Computed values

[HSE06] chalcostibite CuSbS₂, -1.6% uniaxial strain along [010]: atomic volume = 20.9 Å³/atom [expt.: unstrained CuSbS2 (Pnma): volume = 20.69 Å³/atom (diffraction)]
[PBEsol] cubic Zr₄C₃P in No. 221: bulk modulus = 204 GPa
[PBEsol] tetragonal Rh₂Co₄AlGa₅ in No. 139: enthalpy of formation = -0.50 eV atom⁻¹
[r2SCAN] orthorhombic Ca₂RhNiZn in No. 44, at 6 GPa: lowest Γ-point phonon frequency excluding acoustic modes (imaginary reported as negative) = 118.2 cm⁻¹
[GW (G0W0 from HSE06)] rock-salt YN in No. 225, +3% uniaxial strain along [001], other dimensions held: calculated lowest direct bandgap = 1.669 eV [expt.: unstrained YN (Fm-3m): smallest direct gap = 1.45 eV (powder, optical absorption edge)]
[mBEEF] tetragonal TiIr: atomic volume = 14.5 Å³/atom [expt.: volume = 14.74 Å³/atom (diffraction)]
[HSE06] RbRuF6 in R-3m: largest local magnetic moment (spin contribution) = 1.897 Bohr magnetons
[HSE06] trigonal Na₃Cl₂Br in No. 164: atomic volume = 23.9 Å³/atom